First-principles data

When trigonal barium zinc niobate (space group P-3m1) is calculated with r²SCAN, the V/N is 14 A^3/atom. We ran r²SCAN+D4 on HfNBr (space group Pmmn) and found that its V/N is 21 A^3/atom. As measured, it has a volume of 21.12 Å³/atom (diffraction). When hexagonal BaAgP (space group P6₃/mmc) is calculated with r²SCAN, the V/N is 26 A^3/atom. In the lab, it shows a volume of 25.76 Å³/atom (diffraction). We ran r²SCAN on cubic Sr₂YBiO₆ (space group Fm-3m) and found that its V/N is 15 A^3/atom. When Heusler ScPd₂Al is calculated with r²SCAN, the V/N is 16 A^3/atom. We ran GGA-PBEsol on cubic Nb₃Tl (space group Pm-3n) and found that its V/N is 18 A^3/atom. As measured, it has a volume of 18.58 Å³/atom (diffraction). We ran r²SCAN on InAl3 (space group Pm-3m) and found that its V/N is 18 A^3/atom. We ran HSE on tetragonal MgBeTe₂ (space group I-42d) and found that its V/N is 27 A^3/atom. We ran r²SCAN on A15 Nb₃Ga and found that its V/N is 17 A^3/atom. In the lab, it shows a volume of 17.21 Å³/atom (diffraction). When elpasolite Cs₂NaLuCl₆ (space group Fm-3m) (ISPIN = 1) is calculated with r²SCAN+rVV10, the V/N is 29 A^3/atom. When TlLaSe2 (space group R-3m) is calculated with r²SCAN+rVV10, the V/N is 32 A^3/atom. We ran r²SCAN on hexagonal close-packed magnesium and found that its V/N is 22 A^3/atom. As measured, it has a volume of 23.24 Å³/atom (diffraction). We ran r²SCAN+rVV10 on rhombohedral Na₄BeAs₂ (space group R-3m) and found that its V/N is 25 A^3/atom.